Computed values

crystal & symmetry & method & average volume per atom [Å3/atom] & observed \\
\hline
pyrite-type OsTe$_{2}$ & - & PBE0 & 21.8 & volume 21.81 Å³/atom (diffraction) \\
AgIO$_{3}$ & Pca2$_{1}$, no. 29 & HSE06 & 16.5 & volume 15.94 Å³/atom (diffraction) \\
GaSb & - & optB86b-vdW & 29.3 & - \\
La5Si3 & I4/mcm & PBE & 27.9 & volume 28.05 Å³/atom (diffraction) \\
BLi$_{2}$Pd$_{3}$ & P4$_{3}$32, no. 212 & r2SCAN0 & 12.8 & volume 12.83 Å³/atom (diffraction) \\
orthorhombic ClKO$_{4}$ & - & r2SCAN+D3 & 14.5 & volume 14.80 Å³/atom (120 K, diffraction) \\
Cu$_{4}$O$_{3}$ & I4$_{1}$/amd, no. 141 & BEEF-vdW & 12.7 & volume 12.09 Å³/atom (diffraction) \\
FeB-type HfSi & - & BEEF-vdW & 17.1 & volume 16.97 Å³/atom (diffraction) \\
La3CuGeSe7 & P63 & r2SCAN & 26.0 & volume 25.46 Å³/atom (diffraction) \\
LaOs2 & P63/mmc & revPBE+D3 & 18.7 & LaOs2 (Fd-3m): volume 19.29 Å³/atom (diffraction) \\
Si$_{3}$Ti$_{5}$ & P6$_{3}$/mcm, no. 193 & vdW-DF2 & 16.1 & volume 15.57 Å³/atom (diffraction) \\
orthorhombic La$_{4}$Ni$_{3}$O$_{10}$ & Cmce, no. 64 & r2SCAN+D4 & 12.1 & volume 12.16 Å³/atom (diffraction) \\
Al$_{2}$BeO$_{4}$ & Pnma, no. 62 & PBE+D3 & 8.2 & volume 8.16 Å³/atom (diffraction) \\
high-temperature GeS$_{2}$ & - & HSE06+D3 & 24.7 & volume 25.78 Å³/atom (diffraction) \\
Br$_{5}$RbSn$_{2}$ & I4/mcm, no. 140 & rVV10 & 32.3 & - \\
AlHLiO$_{5}$P & P$\bar{1}$, no. 2 & BLYP & 9.4 & volume 8.90 Å³/atom (diffraction) \\
IrO$_{2}$ & P4$_{2}$/mnm, no. 136 & r2SCAN+D4 & 10.6 & volume 10.68 Å³/atom (diffraction) \\
full-Heusler GeLiPd$_{2}$ & - & optB88-vdW & 14.0 & - \\
Ba4Ag3Ge20 & Pm-3n & SCAN & 23.5 & volume 23.59 Å³/atom (diffraction) \\
inverse Heusler CoFe$_{2}$Si & - & optB86b-vdW & 10.8 & - \\
MnO$_{3}$Si clinopyroxene & - & rev-vdW-DF2 & 11.7 & volume 11.39 Å³/atom (diffraction) \\
CrCl3 & C2/m & r2SCAN+rVV10 & 22.2 & CrCl3 (P3212): volume 22.60 Å³/atom (diffraction) \\
AgIn$_{3}$K$_{2}$Se$_{6}$ & C2/c, no. 15 & revTPSS & 30.8 & volume 29.69 Å³/atom (293 K, diffraction) \\
Mn$_{2}$Nb & P6$_{3}$/mmc, no. 194 & B3LYP & 16.4 & - \\